With MS2, we obtain for ordered AlP0.5As0.5 (P-4m2) (+5.4% shear strain between [100] and [001]) (remark: without LO-TO splitting) a highest zone-center phonon frequency of 436 cm-1. Calculations on cubic LaFeO3 (Pm-3m) with r²SCAN yield a net magnetic moment of 0.85 μB/atom. When LaFeO3 (orthorhombic perovskite, Pnma) is measured, the saturation moment per atom is 0.0088 μB (single crystal, in a saturating field, weak ferromagnetic moment of canted antiferromagnet, bulk). Calculations on GaBP2 (R3m) (-1.6% biaxial strain in the (0001) plane) with PET-OMat-S (machine-learned potential) yield a lowest optical phonon at the zone centre (negative if imaginary) of 125.7 cm⁻¹. Calculations on WMoO6 (Pmc21) with rev-vdW-DF2 yield a mean electron effective mass of 0.80 m_e. With r²SCAN, we obtain for LuOs3B2 (P6/mmm) (-1.6% biaxial strain in the (10-10) plane) a lattice constant c of 2.963 Å, a density of 16.48 g/cm³, a mean distance to the nearest neighbour of 2.302 Å, a shortest distance from B to its first shell of neighbours of 2.169 Å, a longest distance from B to its first shell of neighbours of 2.170 Å and a strain normal to the (10-10) plane of 1.549 %. As measured, unstrained LuOs3B2 (P6/mmm) has a = 5.461, c = 3.07 Å (polycrystal, powder XRD). With GLLB-SC, we obtain for ordered Hf0.25Zr0.75S0.25Se1.75 (P3m1) a computed band gap of 0.76 eV. With GFN1-xTB (tight binding), we obtain for wurtzite AlAs (P63mc) a volume of 21.7 Å³/atom. In experiments on AlAs (F-43m), the volume is 22.67 Å³/atom (diffraction). With GGA-PBEsol, we obtain for Fe3IrPtNi (P4mm) (remark: not the ground state) a density of 13.52 g/cm³, a mean distance to the nearest neighbour of 2.486 Å, a lattice constant a of 3.034 Å, a lattice constant c of 8.190 Å and a mean distance from the Ir site to its 14 nearest neighbours of 2.737 Å. Calculations on Ba2TiNbTe6 (P-3m1) with SevenNet-0 (machine-learned potential) yield an elastic constant C44 of 1.85 GPa. With r²SCAN, we obtain for In2BAsSb2 (Pm) a volume of 26.9 Å³/atom. Calculations on Ga2AlPAs2 (Imm2) with GGA-PBE yield a lattice constant a of 4.009 Å, a lattice constant b of 4.011 Å, a lattice constant c of 16.95 Å, a density of 4.231 g/cm³ and a mean distance to the nearest neighbour of 2.441 Å. Calculations on BaAl2TiO6 (P4/mmm) with MACE-MPA-0 (machine-learned potential) yield a shear modulus (Hill average) of 81.10 GPa, a Young's modulus (Hill average) of 210.1 GPa, an elastic constant C11 of 279.6 GPa, an elastic constant C12 of 154.0 GPa, an elastic constant C13 of 96.04 GPa and an elastic constant C33 of 292.2 GPa. With GGA-PBEsol, we obtain for SrCaRu2O6 (I-42m) (at 12 GPa) a change in volume of -5.583 %. Calculations on SiZrO4 (Cmmm) (at 3 GPa) with PET-OMat-S (machine-learned potential) yield an enthalpy relative to the P-4m2 structure of -268.1 meV/atom. Calculations on MnFeCo2 (P4mm) with GGA-PBEsol (remark: doubtful) yield a lattice constant a of 2.427 Å, a lattice constant c of 6.958 Å, a density of 9.265 g/cm³, a mean distance to the nearest neighbour of 2.427 Å, a shortest distance from Co to its first shell of neighbours of 2.427 Å and a longest distance from Co to its first shell of neighbours of 2.460 Å. Calculations on VMoCl4 (P2/m) with r²SCAN+rVV10 (remark: doubtful) yield a density of states within about 0.2 eV of the Fermi level of 0.389 states/eV per atom, a spin polarisation near the Fermi level of 70.46 % and a largest spin moment on one atom of 2.357 μB.